Compound & Symmetry & Case & Theory & Remark & Result & experimental value \\
\hline
CrMo₃Ru₂ & R3̄m, no. 166 & -2.4% isotropic strain within the (112̄0) plane & HISS & - & volume 13.9 Å³ per atom & - \\
half-Heusler TiIrAs & - & -1% isotropic strain within the (001) plane & r²SCAN & - & density 10.24 g/cm³; mean distance to the nearest neighbour 2.550 Å; shortest distance from As to its first shell of neighbours 2.550 Å; longest distance from As to its first shell of neighbours 2.550 Å; strain normal to the (001) plane 1.204 % & - \\
C15 TaV₂ & Fd3̄m, no. 227 & -1% strain applied along the [110] axis & HISS & without LO-TO splitting & highest zone-center phonon frequency 299 cm⁻¹ & - \\
Al2Si2S3O3 & P1 & - & r²SCAN & - & volume 14.4 Å³ per atom & - \\
ordered Cd₀.₄Hg₀.₄Zn₀.₂S & I4̄m2, no. 119 & - & PBEsol & - & elastic constant C13 57.05 GPa; elastic constant C33 79.99 GPa; elastic constant C44 27.39 GPa; Poisson's ratio (Hill average) 0.365; longitudinal speed of sound in a polycrystal 3.874 km/s; transverse speed of sound in a polycrystal 1.788 km/s & - \\
CdScAsSe & R3m, no. 160 & - & HSE06 & - & calculated smallest direct gap 2.819 eV & - \\
Mo₂GaC MAX phase & P6₃/mmc, no. 194 & +1% strain applied along the [11̄00] axis & HSE06 & without LO-TO splitting & highest zone-center phonon frequency 637 cm⁻¹ & - \\
Mg₂H₂O₃ & P3̄m1, no. 164 & - & r2SCAN+D3(BJ) & - & calculated smallest direct gap 4.863 eV & - \\
Mg₃Pd₄In₂ & P3̄m1, no. 164 & - & PET-MAD-S 1.6 (machine-learned potential) & - & bulk modulus 94 GPa & - \\
Zn₂GeS₄ & I4̄2m, no. 121 & - & PET-OMat-S (machine-learned potential) & - & lowest optical phonon at the zone centre (negative if imaginary) 95.75 cm⁻¹ & - \\
Zr2PdCu3Al2 & P3m1 & - & HISS & - & calculated band gap 0.00 eV & - \\
V₃MoSi₂ & Fmm2, no. 42 & - & PBEsol & - & lowest optical phonon at the zone centre (negative if imaginary) 139.6 cm⁻¹; electron-phonon coupling constant λ 0.730; electrons' mean free path at 300 K 1.980 nm & - \\
O3-LiMoO₂ & - & under an applied pressure of 2 GPa & HSE06 & - & density of states within about 0.2 eV of the Fermi level 0.181 states/eV per atom; mean Fermi velocity 8.407 10⁵ m/s & - \\
C40 VSi2 & P6222 & +2.4% uniaxial strain along [11-20] & CHGNet 0.3.0 (machine-learned potential) & without LO-TO splitting & highest zone-center phonon frequency 316 cm⁻¹ & - \\
In₆NbSbTe₄ & C2/m, no. 12 & - & HSE06 & - & density of states within about 0.4 eV of the Fermi level 0.305 states/eV per atom & - \\
MoGe₂C₃ & P3m1, no. 156 & - & HSE06 & - & density of states within about 0.2 eV of the Fermi level 0.148 states/eV per atom; shear modulus (Hill average) 121.1 GPa; Young's modulus (Hill average) 304.0 GPa; elastic constant C11 397.0 GPa; elastic constant C12 128.2 GPa; elastic constant C13 91.96 GPa & - \\
CrSi₂ & Fddd, no. 70 & - & rev-vdW-DF2 & - & shear modulus (Hill average) 135.1 GPa; Young's modulus (Hill average) 330.0 GPa; Poisson's ratio (Hill average) 0.222; longitudinal speed of sound in a polycrystal 8.641 km/s; transverse speed of sound in a polycrystal 5.168 km/s; elastic Debye temperature 747.1 K & CrSi2 (P6222): shear modulus = 147 GPa, Young's modulus = 354.6 GPa, Poisson's ratio = 0.16 (single crystal), Debye temperature = 793 K (single crystal, from elastic constants, from the single-crystal elastic constants of Nakamura) \\
Ru₂Si₃ & I4/mmm, no. 139 & using the Ru₂Al₃ cell parameters & MACE-MPA-0 (machine-learned potential) & - & lowest optical phonon at the zone centre (negative if imaginary) 59.76 cm⁻¹ & - \\
Po₃TeSe₈ & C2, no. 5 & - & rVV10 & - & shear modulus (Hill average) 17.23 GPa; Young's modulus (Hill average) 43.62 GPa; highest zone-centre vibration of the computed cell 164.1 cm⁻¹; energy of mixing from TeSe2 and PoSe2 in the C2 structure 4.222 meV/atom; Poisson's ratio (Hill average) 0.266 & - \\
BaIr₂Sb₂ & I4/mmm, no. 139 & - & HSE06 & - & density of states within about 0.2 eV of the Fermi level 0.428 states/eV per atom & - \\
TaTiW₂ & Imm2, no. 44 & - & r²SCAN & - & formation energy -0.06 eV per atom & - \\
ordered Si₀.₅Ge₀.₅ & Pmma, no. 51 & - & r²SCAN & - & calculated band gap 0.57 eV & Si0.5Ge0.5 (alloy, amorphous): optical gap = 1.43 eV (film, hydrogenated a-Si,Ge:H, about 50 at.% Ge, magnetron sputtered, Tauc plot) \\
BaPdO₃ & R3̄, no. 148 & - & PBEsol & - & elastic constant C33 117.8 GPa; elastic constant C44 40.05 GPa; Poisson's ratio (Hill average) 0.396; longitudinal speed of sound in a polycrystal 4.576 km/s; transverse speed of sound in a polycrystal 1.902 km/s; elastic Debye temperature 259.3 K & - \\
NiAs-type NbS & - & +2% strain applied along the [11̄00] axis & r²SCAN & - & calculated band gap 0.00 eV & - \\